Calculations on wurtzite CdO (space group P63mc) (+4.5% biaxial strain in the (10-10) plane) with vdW-DF3-opt2 yield an atomic volume of 17 Å³/atom. When unstrained CdO (Fm-3m) is measured, the volume is 12.94 Å³/atom (diffraction).
With PET-MAD-S 1.6 (machine-learned potential), we obtain for monoclinic strontium palladium platinum hydride Sr₂PdPtH₈ (space group #12) an atomic volume of 12 Å³/atom.
With r²SCAN, we obtain for Cs4OBrI (space group I4mm) an atomic volume of 45 Å³/atom.
With rev-vdW-DF2, we obtain for cubic methane (space group #217) (remark: doubtful: two programs disagree under rev-vdW-DF2) an atomic volume of 10 Å³/atom.